Calculated properties

Compound & Symmetry & System & Theory & Remark & Result & lab value \\
\hline
cubic Si1 Ti1 & #225 & -1.5% biaxial strain in the (001) plane & LDA & without LO-TO splitting & maximum zone-center phonon frequency (no LO-TO splitting) 447 1/cm & - \\
NaCl-type ScBi & - & - & PET-MAD-S 1.6 (machine-learned potential) & - & atomic volume 27.3 Å^3/atom & - \\
cubic Cs2 F6 Mn1 & #225 & - & HSE06 & - & calculated VBM–CBM gap 5.34 eV & - \\
B20 PtAl & - & at 9 GPa & r2SCAN & - & T$_{m}$ 2053 K & PtAl (P213) at ambient pressure: melting point 1827 K \\
tetragonal As1 Ni2 Sb1 Zn2 & #99 & -0.5% uniaxial strain along [001] & PET-OMat-S (machine-learned potential) & without LO-TO splitting & maximum zone-center phonon frequency (no LO-TO splitting) 224 1/cm & - \\
tetragonal Ni2 Pt1 & #139 & - & PBE & - & atomic volume 12.6 Å^3/atom & - \\
tetragonal S2 Zr1 & #141 & - & HSE06@PBE & - & calculated VBM–CBM gap 1.18 eV & S2 Zr1 (P-3m1): band gap 1.82 eV \\
ZrSnS2Se2 & - & sheet & PBEsol & - & average nearest-neighbor distance 2.608 Å; out-of-plane distance between the outermost atoms 3.290 Å; a-axis length 3.658 Å; b-axis length 6.501 Å; average Zr-site bond length (6 nearest neighbors) 2.644 Å & - \\
ScPb2TaO6 & Amm2 & +2.4% biaxial strain in the (010) plane & SevenNet-l3i5 (machine-learned potential) & - & energy relative to the unstrained structure 9.744 meV atom⁻¹; average in-plane stress (tensile positive) 4.381 GPa & - \\
trigonal C6 Si5 Ta1 & #156 & - & MACE-MPA-0 (machine-learned potential) & - & lowest zone-center optical phonon frequency (negative if imaginary) 76.25 1/cm & - \\
rhombohedral Mg2 O6 Si1 Ti1 & #146 & -1.2% uniaxial strain along [0001] & PBEsol & doubtful & hole effective mass (harmonic mean over directions) 2.157 m₀ & - \\
trigonal Al10 Mo1 W1 & #149 & -1% uniaxial strain along [11-20] & PET-OMAD-S (machine-learned potential) & - & atomic volume 15.0 Å^3/atom & - \\
tetragonal Ag1 Ni1 Si4 & #123 & -3% biaxial strain in the (001) plane & PBEsol & - & ε$_{zz}$ (z normal to the (001) plane) 4.957 % & - \\
monoclinic Mo1 S4 W1 & #8 & -3.6% biaxial strain in the (100) plane & PBE & doubtful & m$_{e}$* 0.50 m₀ & - \\
Cs3Cl2Br & Immm & -1.2% uniaxial strain along [100] & PBEsol & - & m$_{e}$* 0.39 m₀ & - \\
cubic Rb$_{2}$SiF$_{6}$ & - & +1% uniaxial strain along [001], other dimensions held & r2SCAN & - & static dielectric constant κ 4.8 & - \\
TaVCr2Co2 & Amm2 & - & PBE & - & atomic volume 12.6 Å^3/atom & - \\
orthorhombic Al2 Co1 Nb1 Ni2 & #38 & - & AM05 & - & atomic volume 12.5 Å^3/atom & - \\
monoclinic B3 Co4 & #15 & - & PBEsol & - & a-axis length 6.241 Å; b-axis length 4.844 Å; c-axis lattice parameter 7.567 Å; crystal density 7.925 g/cm³; average nearest-neighbor distance 1.946 Å; lattice angle β of the conventional cell 100.8 degrees & - \\
Ga2Al3As5 & I-4m2 & at 6 GPa & PBE & - & calculated E$_{g}$ (direct) 1.349 eV & - \\
CuAu-ordered GaAlN$_{2}$ & - & - & HSE06 & - & calculated E$_{g}$ (direct) 3.945 eV & - \\
orthorhombic Li1 Pd1 Si2 & #63 & - & PBE & - & crystal density 4.317 g/cm³; average nearest-neighbor distance 2.523 Å; a-axis length 3.652 Å; b-axis length 18.93 Å; c-axis lattice parameter 3.772 Å; average Pd-site bond length (5 nearest neighbors) 2.462 Å & - \\
trigonal Cd5 Hg1 Se6 & #156 & - & PBEsol & - & a-axis length 4.308 Å; c-axis lattice parameter 21.09 Å; crystal density 6.055 g/cm³; average nearest-neighbor distance 2.636 Å & - \\
tetragonal Cu1 In1 Se4 Zn2 & #121 & - & PBE & - & atomic volume 24.5 Å^3/atom & - \\